{"compound": "Sr₂Pt₁₀H", "space_group": "Cmmm, No. 65", "method": "r²SCAN+rVV10", "net moment [μB/atom]": 0.00}
{"compound": "AsSBr", "space_group": "Ama2, No. 40", "method": "optB86b-vdW", "calculated least direct gap [eV]": 1.86}
{"compound": "KPdH₄", "space_group": "P4/mmm, No. 123", "method": "r²SCAN+rVV10", "density [g/cm³]": 3.85, "energy above competing phases [meV/atom]": 37, "cohesive energy [eV/atom]": 2.66, "states at Fermi level [per eV per atom]": 0.06}
{"compound": "ScRh₂B₂C", "space_group": "I4/mmm, No. 139", "method": "r2SCAN meta-GGA", "net moment [μB/atom]": 0.00}
{"compound": "Na₂BeI₄", "space_group": "P2₁, No. 4", "method": "HSE06 hybrid DFT", "calculated band gap [eV]": 4.57}
{"compound": "CsGeIBr2", "space_group": "P31", "method": "r²SCAN+rVV10", "net moment [μB/atom]": 0.00}
{"compound": "K₅HfTe₃Cl₃", "space_group": "P2₁/m, No. 11", "method": "r2SCAN meta-GGA", "electronic permittivity": 5.04}
{"compound": "Na₂Sn₂O₃", "space_group": "P1, No. 1", "method": "r2SCAN meta-GGA", "energy of formation [eV/atom]": -1.54}
{"compound": "Ac₂PdPt", "space_group": "Amm2, No. 38", "method": "anisotropic Eliashberg theory in PBEsol", "superconducting temperature by anisotropic Eliashberg theory [K]": 0.0}
{"compound": "CsMgHF₂", "space_group": "P4/mmm, No. 123", "method": "r²SCAN+rVV10", "volume [Å³/atom]": 14.7}
{"compound": "Cs₂NaTlF₆", "space_group": "Fm-3m, No. 225", "method": "r2SCAN meta-GGA", "density [g/cm³]": 5.55, "energy above competing phases [meV/atom]": -37, "cohesive energy [eV/atom]": 3.67}
{"compound": "LiZnPS4", "space_group": "I-4", "system": "start: HSE06", "method": "G₀W₀@HSE06 with spin-orbit coupling", "calculated band gap [eV]": 4.84, "measured": "optical gap = 3.38 eV (at an unstated temperature)"}
{"compound": "CuCdGaS₃", "space_group": "Cm, No. 8", "method": "DD-r²SCANH with spin-orbit coupling", "calculated band gap [eV]": 1.52}
{"compound": "Ni₃ZnAlGe", "space_group": "P-6m2, No. 187", "system": "spin-restricted", "method": "r2SCAN meta-GGA", "energy of formation [eV/atom]": -0.31}
{"compound": "NaGe₂H₂(OH)", "space_group": "R-3m, No. 166", "method": "r²SCAN+rVV10", "holes' distance to the next band at their edge [eV]": 0.00, "electrons' least distance to the next band, among the states near their edge [eV]": 0.12, "holes' least distance to the next band, among the states near their edge [eV]": 0.00, "mean electron mass within the layers [mₑ]": 0.07}
{"compound": "LaAuGeH", "space_group": "P-3m1, No. 164", "method": "phonons alone in r²SCAN, at 300 K", "mean free path of electrons at 300 K in r2SCAN [nm]": 4.4}